compound	method	C12 [GPa]	C44 [GPa]	highest spin magnetic moment among all atomic sites [μ_B]	Hill-averaged Poisson ratio	longitudinal acoustic velocity (polycrystalline average) [km s⁻¹]	shear sound speed (polycrystalline) [km s⁻¹]	observed
γ-Ni	DFT-PBEsol	184.8	148.0	0.616	0.299	6.265	3.357	C12 = 153 GPa (fcc), C44 = 124.7 GPa (fcc), ordered moment = 0.6 μB (fcc, for Ni, 0 K, neutron diffraction), Poisson's ratio = 0.31 (fcc), longitudinal speed of sound = 5600 m/s, or 5.6 km/s (298 K), transverse speed of sound = 3 km/s (polycrystal, 295 K)
face-centered cubic Co	DFT-r2SCAN	176.0	170.5	1.892	0.280	6.326	3.495	C12 = 160 GPa (298 K), C44 = 92 GPa (298 K), Poisson's ratio = 0.337 (β (fcc), 298 K); Co (P63/mmc): transverse speed of sound = 3.04 km/s; Co (cubic close-packed (fcc), nanocrystalline, Fm-3m): ordered moment = 1.8 μB (film, 21.6 nm, for Co, 300 K, SQUID magnetometry); Co (fcc + hcp): longitudinal speed of sound = 5.749 km/s (polycrystal, cast, mixed 33% fcc and 67% hcp)
α-Fe	DFT-PBE	145.8	98.40	2.255	0.309	6.041	3.177	C12 = 135 GPa (α, single crystal, 298 K), C44 = 117 GPa (bcc), ordered moment = 2.22 μB (bcc, for Fe, polarised neutron diffraction), Poisson's ratio = 0.29 (Armco iron), longitudinal speed of sound = 5.95 km/s (polycrystal, 295 K), transverse speed of sound = 3240 m/s (298 K, Armco iron)